Simulation summary

Formula; Space group; System; Method; Atomic volume [Å³ per atom]; measured
BaHgPb; C2/m, #12; -; DFT-PBE; 34.8; -
MgZnSe2; P3m1, #156; -; PET-MAD-S 1.6 (machine-learned potential); 24.5; -
In2AlP2Sb; I-4m2, #119; +0.75% biaxial strain in the (001) plane; DFT (r2SCAN); 26.7; -
AuZn3; Pm-3m; -; DFT-PBEsol; 14.3; AuZn3 (Pm-3n): volume 15.43 Å³/atom (diffraction)
Ti2Ni2AlP; R3m, #160; -; PET-OMat-S (machine-learned potential); 14.7; -
Sn2HfGeP4; Cm, #8; -; MACE-MPA-0 (machine-learned potential); 26.9; -
MgZn2Se3; P3m1, #156; at 2 GPa; MACE-MPA-0 (machine-learned potential); 24.0; -
Al5PAs4; Cm, #8; -; DFT-PBEsol; 22.3; -
TaNb7C8; P2/m; +1% biaxial strain in the (001) plane; DFT-PBEsol; 11.1; -
InGaAl4N6; P3m1, #156; at 10 GPa; DFT-PBEsol; 10.9; -
MgCd5S6; P31m, #157; +3% uniaxial strain along [0001]; DFT (r2SCAN); 25.2; -
Ba2SnTiO6; P4/mmm, #123; at 8 GPa; DFT-PBE; 13.2; -
Ta2NbP3; P-6, #174; -; PET-OMat-S (machine-learned potential); 18.0; -
Pb3SnTi2O9; Pm; -; DFT-PBEsol; 12.9; -
ZnSiSb2; P3m1, #156; -; PET-MAD-S 1.6 (machine-learned potential); 27.8; -
Cd5Zn3SSe7; R3m; -2.4% biaxial strain in the (0001) plane; Stillinger-Weber (force field); 24.5; -
willemite-II Si3N4; I-43d, #220; -; DFT (LDA); 9.5; Si3N4 (P63/m): volume 10.42 Å³/atom (diffraction)
rutile TiO2; P42/mnm; +1% uniaxial strain along [001]; DFT (LDA); 10.1; unstrained TiO2 (P42/mnm): volume 10.41 Å³/atom (diffraction)
Ba2ZrTiO6; P4/mmm, #123; -; r²SCAN+D3(BJ)-ATM; 13.7; -
YSc2As3; P4/mmm, #123; -; BLYP; 23.1; -
ScInN2; P4/mmm, #123; -; DFT-PBEsol; 11.9; -
Mn2CoPd; P4/mmm; +1% uniaxial strain along [001]; SevenNet-l3i5 (machine-learned potential); 13.5; -
GeBi2Sb2Se7; P3m1, #156; -; DFT (LDA); 25.5; -
ZrPtSi; F-43m, #216; -; DFT-PBE; 19.2; ZrPtSi (Pnma): volume 16.17 Å³/atom (295 K, diffraction)